crystal  symmetry  case  functional  result  measured
Y2ScGaN4  Fmmm  -  HSE06  volume 13 Å^3/atom  -
Nb4Mn4Ni4Zn3Ga  P-43m  -  PBEsol  density of states N(E) averaged over approximately E<sub>F</sub> ± 0.4 eV 0.853 states/eV per atom; G<sub>Hill</sub> 57.07 GPa; aggregate Young's modulus Y (VRH) 156.8 GPa; C<sub>11</sub> 243.6 GPa; C<sub>12</sub> 187.5 GPa; C<sub>44</sub> 91.49 GPa  -
TaNbN  Cm  -  r²SCAN  heat of formation -1.1 eV per atom  -
wurtzite CdSe  P6<sub>3</sub>mc  -  optB88-vdW  volume 30 Å^3/atom  volume = 28.05 Å³/atom (diffraction)
VS<sub>2</sub>H  R3m  -  r2SCAN+D3(BJ)  conduction-band effective mass 0.96 m_e  -
Co<sub>2</sub>S  Cmcm  pressurized to 4 GPa  vdW-DF  density of states N(E) averaged over approximately E<sub>F</sub> ± 0.2 eV 0.920 states/eV per atom  -
15R-ZnS  -  sheared by +0.75% between the [1-100] and [11-20] axes  WC  reciprocal of the direction-averaged inverse hole effective mass 0.409 m_e; E<sub>strained</sub> − E<sub>unstrained</sub> 0.116 meV atom⁻¹; shearing stress (τ) 0.259 GPa  unstrained ZnS (phase not stated): hole mass = 0.57 m_e (average weighted mass)
Nb<sub>8</sub>Sn<sub>3</sub>AuC<sub>4</sub>  Imm2  -  r2SCAN+SOC  density of states N(E) averaged over approximately E<sub>F</sub> ± 0.4 eV 0.484 states/eV per atom  -